{"compound": "Ni5Al3", "space_group": "Cmmm, #65", "system": "+3% biaxial strain in the (010) plane, other dimensions held", "method": "EAM (force field)", "energy relative to the unstrained structure [meV per atom]": 25.53, "mean in-plane stress (negative in compression) [GPa]": 11.34}
{"compound": "Ta3NbTi2C6", "space_group": "P3m1", "method": "OFR2", "formation energy [eV per atom]": -0.85}
{"compound": "Ag2TlGaSSe3", "space_group": "P1, #1", "method": "r²SCAN+D3(BJ)-ATM+SOC", "mean atomic volume [Å³/atom]": 25.5}
{"compound": "infinite-layer LaNiO2", "system": "-2.4% biaxial strain in the (001) plane", "method": "PET-OMat-S (machine-learned potential)", "mean atomic volume [Å³/atom]": 13.0}
{"compound": "TiRhP", "space_group": "F-43m, #216", "method": "DFT (LDA)", "B_0 [GPa]": 199}
{"compound": "TaRu3", "space_group": "P6_3/mmc, #194", "method": "DFT (r2SCAN)", "formation energy [eV per atom]": -0.19}
{"compound": "In5Ga2P7", "space_group": "R3m, #160", "method": "DFT (r2SCAN)", "average electron effective mass [m0]": 0.16}
{"compound": "Sc2Se2S", "space_group": "Immm, #71", "method": "mBEEF", "calculated energy gap [eV]": 1.00}
{"compound": "Zr8Co3Ni", "space_group": "P422, #89", "method": "DFT (PBEsol)", "density of states N(E) averaged over approximately E_F ± 0.4 eV [states/eV per atom]": 1.188, "G_H [GPa]": 27.20, "VRH Young's modulus [GPa]": 76.20, "highest Γ-point phonon frequency of the simulation cell [1/cm]": 218.9, "enthalpy of mixing ΔH_mix from the I4/mcm end members Zr2Co and Zr2Ni [meV per atom]": -0.150, "Hill-averaged Poisson ratio": 0.401}
{"compound": "BaSnN2", "space_group": "I-42d, #122", "method": "PBEsol+D3(BJ)", "remark": "doubtful: it includes the strain energy of another functional's geometry", "formation energy [eV per atom]": -0.55}
{"compound": "MgY2Ag", "space_group": "Fm-3m, #225", "method": "DFT (r2SCAN)", "formation energy [eV per atom]": -0.17}
{"compound": "anticotunnite Li2O", "system": "+1.2% biaxial strain in the (001) plane", "method": "DFT (r2SCAN)", "remark": "without LO-TO splitting", "highest optical phonon frequency at Γ [1/cm]": 679, "measured": "unstrained Li2O (antifluorite, Fm-3m): highest zone-centre phonon = 520 cm⁻¹ (powder, Raman spectroscopy)"}
{"compound": "α-Si3N4", "method": "DFT (PBEsol)", "average high-frequency dielectric constant": 4.329, "n_avg (long-wavelength limit, mean over directions)": 2.080, "extraordinary minus ordinary refractive index": -0.017, "measured": "refractive index = 2.1 (α, single crystal); Si3N4 (P63/m): electronic permittivity = 4"}
{"compound": "VOsSb", "space_group": "F-43m, #216", "method": "DFT (LDA)", "remark": "doubtful: the gap is so narrow that the bands may be crossed or inverted", "calculated lowest direct bandgap [eV]": 1.006}
{"compound": "Bi-I", "system": "+1.5% uniaxial strain along [1-100]", "method": "DFT (LDA)", "density of states N(E) averaged over approximately E_F ± 0.2 eV [states/eV per atom]": 0.105, "energy relative to the unstrained structure [meV per atom]": 1.342, "uniaxial tensile stress (negative in compression) [GPa]": 0.804}
{"compound": "Mg2Pd2Al", "space_group": "Immm, #71", "system": "+0.5% uniaxial strain along [001]", "method": "AM05", "calculated energy gap [eV]": 0.00}